Cu6SnWS8 (F-43m): theory against experiment

Density
- calculated, r2SCAN meta-GGA: 4.95 g/cm³
- lab: 4.934 g/cm³ (kiddcreekite, cubic, X-ray density)
- lab: 4.917 g/cm³ (cubic, calculated from X-ray cell)

Lattice constant a
- calculated, r2SCAN meta-GGA: 10.81 Å
- lab: 10.856 Å (kiddcreekite, X-ray diffraction)
- lab: 10.818 Å (polycrystal, micro X-ray diffraction)